Calculated properties

Formula; Symmetry; Method; Result; measured
NaFeO3; R-3; r²SCAN+U; volume 11.1 Å³/atom; -
Ag2BaSiO4; I-42m; HSE06; volume 14.8 Å³/atom; -
KCo3Ru4O12; Im-3, #204; r²SCAN; volume 10.2 Å³/atom; -
LiEu2NiN2; Pmmm, #47; r²SCAN; "largest atomic moment 6.51 μB; magnetisation 1.57 T; size of the spin polarisation at Fermi level 97 %"; -
stannite-type copper zinc tin sulfide; -; r²SCAN; magnetic moment 0.00 μB/atom; -
elpasolite Cs2LiLaBr6; Fm-3m; r²SCAN; calculated band gap 4.38 eV; -
Li11Co2N7; P1, #1; r²SCAN; energy above competing phases 39 meV/atom; -
V3Tc2F14; P-1, #2; r²SCAN+U; "density 4.08 g/cm³; energy above competing phases 93 meV/atom"; -
Na6Ga5As5O3; R3m, #160; r²SCAN; calculated band gap 1.00 eV; -
VFe; P4/nmm, #129; r²SCAN; volume 12.5 Å³/atom; VFe (Pm-3m): volume 12.32 Å³/atom (diffraction)
CsBH4S4; Cc, #9; r²SCAN; formation energy -0.53 eV/atom; -
K2CrSe2; Immm, #71; r²SCAN; magnetic moment 0.00 μB/atom; -